First-principles data

Within r²SCAN+rVV10, CdSe2O5 in C2/c is found to have an average volume per atom of 14.7 A^3/atom. Experimentally, it has a volume of 14.89 Å³/atom (298 K, diffraction).
Within HSE06, BiGaTeO6 in P-31c is found to have a calculated band gap of 3.53 eV. Experiment gives BiGaTeO6 (P312) a band gap of 3.49 eV (298 K, UV-vis diffuse reflectance).
Within r2SCAN, BiGaO4 in Cmmm is found to have a ρ of 8.07 g/cc, an energy above the convex hull of competing phases of 80 meV/atom, a cohesive energy E_c of 4.10 eV per atom and a N(E_F) of 0.01 per eV per atom.
A (210) slab of MgIn2GeN4 in Pmn21 was studied in r²SCAN+rVV10, where its specific surface energy equals 1.81 J/m^2.